Q: What does r2SCAN give for SrAcAlTiO₆ (P4/nmm, #129)?
A: The calculated E_gap is 3.3 eV.

Q: What does HSE06 give for Al₂H₆B₃C₃P₅O₂₀ (Cc, #9)?
A: The calculated E_gap is 6.6 eV.

Experimentally, SrBiO2Cl (Cmcm) has a band gap of 3.5 eV (powder).
Q: What does G0W0 with spin-orbit coupling give for SrBiO₂Cl (Cmcm, #63)?
A: The calculated E_gap is 5.0 eV.

Q: What does HSE06 give for TmLuCl₆ (C2/c, #15) (remark: 4f levels left out)?
A: The calculated E_gap is 6.4 eV.

Task: estimate the DD-r²SCANH with spin-orbit coupling result for BaYCuSe3 (Pnma).
Answer: calculated E_gap 1.9 eV

Task: estimate the r2SCAN result for Hf₉Ta₇N₂₄ (C2, #5).
Answer: calculated E_gap 0.0 eV

In experiments on GaSb (F-43m), the band gap is 0.81 eV (zincblende, 4 K).
Task: estimate the HSE06 result for gallium antimonide-I.
Answer: calculated E_gap 0.9 eV

Task: estimate the r²SCANh result for PbLa₃Mo₆O₂₄ (P1, #1).
Answer: calculated E_gap 2.2 eV

Q: What does HSE06 give for EuCu8Cd3Ge4Te4Se12 (Pm)?
A: The calculated E_gap is 0.7 eV.

Q: What does r2SCAN give for Ba₂₀O₁₉(O₂) (I4/m, #87)?
A: The calculated E_gap is 2.4 eV.

Q: What does HSE06 give for La₂CBr₂ (P3̄m1, #164)?
A: The calculated E_gap is 1.1 eV.

Q: What does r2SCAN give for MgPd₅Au₆ (P3̄m1, #164)?
A: The calculated E_gap is 0.0 eV.

Q: What does DD-r²SCANH give for lithium disilicate (Li₂Si₂O₅) (Pbcn, #60)?
A: The calculated E_gap is 9.8 eV.

Q: What does HSE06 give for Li₆InN₃ (P1̄, #2)?
A: The calculated E_gap is 2.5 eV.

Task: estimate the HSE06 result for Hf₃O₅F₂ (P1̄, #2).
Answer: calculated E_gap 6.5 eV

Q: What does HSE06 give for Mg₈TcSn₇Sb₁₆ (P4̄, #81)?
A: The calculated E_gap is 0.8 eV.

Task: estimate the HSE06 result for BaTe3O9 (P21/m).
Answer: calculated E_gap 3.4 eV

Q: What does r²SCANh give for Be₁₅In₂Ge₁₅N₃₂ (P1, #1)?
A: The calculated E_gap is 4.4 eV.

Task: estimate the HSE06+D3 result for LiMoSe₂ (P1̄, #2).
Answer: calculated E_gap 1.2 eV

Task: estimate the HSE06 result for MgAlB₆ (Cmce, #64).
Answer: calculated E_gap 1.1 eV

Q: What does HSE06 give for MgAl₄As₄Te (Cmc2₁, #36)?
A: The calculated E_gap is 2.1 eV.

Q: What does HSE06 give for Ba₄Sr₄Y₄Al₃SiO₁₇N₂F (Cm, #8)?
A: The calculated E_gap is 3.8 eV.

Task: estimate the r²SCAN+rVV10 result for K₃TaTe₄ (Pmn2₁, #31).
Answer: calculated E_gap 1.9 eV

Task: estimate the HSE06 result for AgInZrF₈ (P1̄, #2).
Answer: calculated E_gap 5.0 eV

Q: What does HSEsol give for YCu₂ScTe₄ (P2/m, #10)?
A: The calculated E_gap is 0.7 eV.

Experiment gives Ti2InN (Cr2AlC type, P63/mmc) a band gap of 0 eV (a metal, no gap).
Task: estimate the r2SCAN result for Ti₂InN (P3̄m1, #164).
Answer: calculated E_gap 0.0 eV

Task: estimate the HSE06 result for Sr₃Ta₂O₈ (C2/c, #15).
Answer: calculated E_gap 5.6 eV

Task: estimate the r2SCAN result for B11 TiAu (P4/nmm).
Answer: calculated E_gap 0.0 eV

Q: What does HSE06 give for BiNb₃O₁₀ (P1̄, #2)?
A: The calculated E_gap is 2.9 eV.

Task: estimate the HSE06 result for Bi₈In₃IrTa₄O₂₈ (P1, #1).
Answer: calculated E_gap 2.4 eV

Task: estimate the r²SCAN+rVV10 result for Sr₃Cd₂As₂Se₂ (Pnnm, #58).
Answer: calculated E_gap 1.5 eV

Q: What does r²SCAN+rVV10 give for potassium hexafluoroaurate (KAuF₆) (R3̄, #148)?
A: The calculated E_gap is 2.8 eV.